{"compound": "polar Pca2₁ Hf₀.₅Zr₀.₅O₂ containing Gd on 6.25% of cation sites together with compensating O-site vacancies on 1.56% of O sites", "system": "(111) film, ε_xx = ε_yy = 0%, single SQS cell (Hf₁₅Zr₁₅Gd₂O₆₃)", "method": "LDA", "remark": "not checked against measurements", "a lattice parameter [Å]": 5.207, "b lattice parameter [Å]": 5.018, "unit-cell parameter c [Å]": 5.052}
{"compound": "wurtzite AlN with La on 16.7% of the cation sites", "system": "(0001) film at 0% biaxial strain, one quasi-random Al40La8N48 cell", "method": "r2SCAN", "remark": "not checked against measurements", "a lattice parameter [Å]": 3.251, "unit-cell parameter c [Å]": 5.200}
{"compound": "superlattice of alternating rutile TiO₂ and HfO₂ layers in the (100) orientation", "system": "2 and 1 cation planes in turn, stress-free, space group Pnn2, the ideal rutile cell's axes", "method": "PBEsol", "remark": "not checked against measurements; the rutile cell can't hold a distortion that may lower it", "unit cell parameter a [Å]": 4.666, "b-axis lattice constant [Å]": 4.664, "c-axis length [Å]": 3.070, "unit-cell volume per formula unit (V/Z) [Å³]": 33.40}
{"compound": "rutile TiO2 with 2 Ga for Ti and 1 O vacancy in 16 formula units", "system": "lowest arrangement found, stress-free, space group Cm, the ideal rutile cell's axes a ≤ b", "method": "r²SCAN+rVV10", "remark": "not checked against measurements", "unit cell parameter a [Å]": 4.583, "b-axis lattice constant [Å]": 4.583, "c-axis length [Å]": 2.958, "unit-cell volume per formula unit (V/Z) [Å³]": 31.06, "largest departure of a unit-cell angle from 90° [deg]": 0.9}
{"compound": "CdPd₅Se", "space_group": "P4/mmm", "experimental value": "a = 4.006, c = 7.005 Å (powder XRD)", "method": "r2SCAN", "unit-cell parameter a [Å]": 4.028, "c-axis length [Å]": 7.074}
{"compound": "Ga,F-codoped polar orthorhombic Hf₀.₅Zr₀.₅O₂ (Pca2₁) with Ga on 3.12% of cation sites and F on 1.56% of anion sites", "system": "0 GPa, Zr₁₆Hf₁₅GaO₆₃F quasirandom supercell, single configuration", "method": "r2SCAN", "remark": "not checked against measurements", "a lattice parameter [Å]": 5.272, "b lattice parameter [Å]": 5.046, "unit-cell parameter c [Å]": 5.076}
{"compound": "SrTiO₃ (perovskite, 4 f.u. cell, 1 Hf in place of Ti)", "system": "(001) epitaxial film at a biaxial misfit strain of +2%, P1 phase, pseudocubic axes chosen so that a ≤ b", "method": "LDA", "remark": "not checked against measurements; for one orientation of the dopants", "unit cell parameter a [Å]": 3.981, "b-axis lattice constant [Å]": 3.981, "c-axis length [Å]": 3.850, "unit-cell volume per formula unit (V/Z) [Å³]": 61.02, "mean bridging-anion bond angle between neighbouring octahedra [deg]": 164.2, "largest departure of a unit-cell angle from 90° [deg]": 0.1}
{"compound": "w-Al₀.₇₅Sc₀.₂₅N with 6.25% Hf and 2.08% compensating vacancies on the cation sublattice", "system": "0 GPa, Al₃₂Sc₁₂Hf₃N₄₈ quasirandom supercell, single configuration", "method": "PBEsol", "remark": "not checked against measurements", "a lattice parameter [Å]": 3.282, "unit-cell parameter c [Å]": 4.902}
{"compound": "polar orthorhombic HfO₂ doped with 12.5% Ce (cation-site basis), dopant-ordered by filling adjacent cation planes perpendicular to the Pca2_1 c axis in turn", "system": "fully relaxed Hf₂₈Ce₄O₆₄ supercell", "method": "r2SCAN", "a lattice parameter [Å]": 5.288, "b lattice parameter [Å]": 5.089, "unit-cell parameter c [Å]": 5.118}
{"compound": "cation-codoped polar orthorhombic ZrO₂ containing Sc (3.12% of cation sites) and Nb (3.12% of cation sites)", "system": "0 GPa, Zr₃₀ScNbO₆₄ quasirandom supercell, single configuration", "method": "r²SCAN+rVV10", "remark": "not checked against measurements", "a lattice parameter [Å]": 5.265, "b lattice parameter [Å]": 5.053, "unit-cell parameter c [Å]": 5.077}
{"compound": "zinc blende GaN with Sc on 25% of the cation sites", "system": "stress-free, one quasi-random Ga36Sc12N48 cell", "method": "LDA", "a lattice parameter [Å]": 4.544}
{"compound": "O₄Pd₃Sr", "space_group": "Pm-3n", "experimental value": "a = 5.826 Å (NaxPt3O4 type, X-ray powder diffraction)", "method": "r2SCAN", "unit-cell parameter a [Å]": 5.843}
{"compound": "(Zn, Zr)-codoped GaN in the rocksalt structure (25% and 25% of cation sites, respectively)", "system": "0 GPa, Ga₂₄Zn₁₂Zr₁₂N₄₈ quasirandom supercell, single configuration", "method": "r2SCAN", "remark": "not checked against measurements", "a lattice parameter [Å]": 4.385}
{"compound": "Re₄Si₂Y", "space_group": "P4₂/mnm", "method": "r2SCAN", "unit-cell parameter a [Å]": 7.360, "c-axis length [Å]": 4.124}
{"compound": "polar Pca2₁ HfO₂ containing Er on 6.25% of cation sites together with compensating O-site vacancies on 1.56% of O sites", "system": "(001) film, ε_xx = ε_yy = 0%, single SQS cell (Hf₃₀Er₂O₆₃)", "method": "r²SCAN+rVV10", "remark": "not checked against measurements", "a lattice parameter [Å]": 5.244, "b lattice parameter [Å]": 5.032, "unit-cell parameter c [Å]": 5.071}
{"compound": "cation-codoped polar orthorhombic ZrO₂ containing Y (12.5% of cation sites) and Nb (12.5% of cation sites)", "system": "0 GPa, Zr₂₄Y₄Nb₄O₆₄ quasirandom supercell, single configuration", "method": "r²SCAN+rVV10", "remark": "not checked against measurements", "a lattice parameter [Å]": 5.283, "b lattice parameter [Å]": 5.075, "unit-cell parameter c [Å]": 5.102}